Calculated properties

| crystal | space group | system | method | remark | result | measured |
|---|---|---|---|---|---|---|
| monoclinic InAl3Ga4As6Sb2 | Cm | uniaxial [100] strain of -1.2% | HSE06 | - | cell length a 14.15 angstrom; unit-cell parameter b 8.304 angstrom; unit-cell parameter c 8.268 angstrom; density 4.871 g cm⁻³; ⟨dNN⟩ 2.499 angstrom; smallest first-neighbour distance of antimony 2.586 angstrom | - |
| HfSnS4 | C2/m | - | rev-vdW-DF2 | - | volume per atom 23.0 Å3/atom | - |
| hexagonal Ag3Pd | P63/mmc | - | vdW-DF2 | - | average DOS within approximately ±0.2 eV of the Fermi level 0.300 states/eV per atom | - |
| GaBSbAs | Pmm2 | - | HSE06 | doubtful: it includes the strain energy of another functional's geometry | ΔHf 0.10 eV/atom | - |
| rhombohedral CrMo2Zr2C5 | R3m | uniaxial [0001] strain of -2% | GGA-PBEsol | - | volume per atom 10.6 Å3/atom | - |
| plattnerite (PbO2) | - | (110)-plane biaxial strain: +1% | GGA-PBEsol | - | energy difference ΔE with respect to the unstrained lattice 2.963 meV per atom; half-trace of the in-plane stress tensor (compression negative) 3.391 GPa | - |
| rhombohedral PdBa2Te | R-3m | - | RPA@r2SCAN | - | ΔHf -1.25 eV/atom | - |
| triclinic C4H6N4O3S2 | P-1 | at a pressure of 1 GPa | MACE-MPA-0+D3(BJ) (machine-learned potential) | doubtful: it relaxed to a cell whose proportions differ from the given one's by over 8% | volume per atom 10.6 Å3/atom | C4H6N4O3S2 (P-1) at ambient pressure: volume 10.81 Å³/atom (100 K, diffraction) |
| tetragonal Cu2Ta | I4/mmm | - | SG4 | - | Debye temperature (elastic) 295.1 K | - |
| tetragonal GaIn5P2As4 | P4mm | at a pressure of 1.5 GPa | GGA-PBEsol | - | average DOS within approximately ±0.4 eV of the Fermi level 0.471 states/eV per atom | - |
| Ag2NiAl4 | R-3m | - | r²SCAN | - | computed band gap 0.00 eV | - |
| tetragonal Ni12Pd3Fe | P4/mmm | - | PBEsol+DMFT | - | computed band gap 0.00 eV | - |
| Sc2GeTe4 | Fd-3m | - | SevenNet-0 (machine-learned potential) | - | shear modulus (VRH average) 7.29 GPa; VRH Young's modulus 20.51 GPa; single-crystal elastic constant C11 43.15 GPa; single-crystal elastic constant C12 33.72 GPa; single-crystal elastic constant C44 9.76 GPa; polycrystalline Poisson's ratio ν (Hill average) 0.407 | - |
| tetragonal Ir2MoIn | P4/mmm | at the lattice parameters of MgMoIr2 | optB88-vdW | - | computed band gap 0.00 eV | - |
| scheelite-type VLuO4 | I41/a | (110)-plane biaxial strain: -3.6% | HSE06 | - | computed smallest valence-to-conduction band gap at the same k-point 3.841 eV | unstrained VLuO4 (I41/amd): band gap 3.79 eV (normal-incidence reflectance maximum) |
| tetragonal SnGe2SeTe2 | I4/mmm | - | B3LYP | doubtful | computed band gap 0.82 eV | - |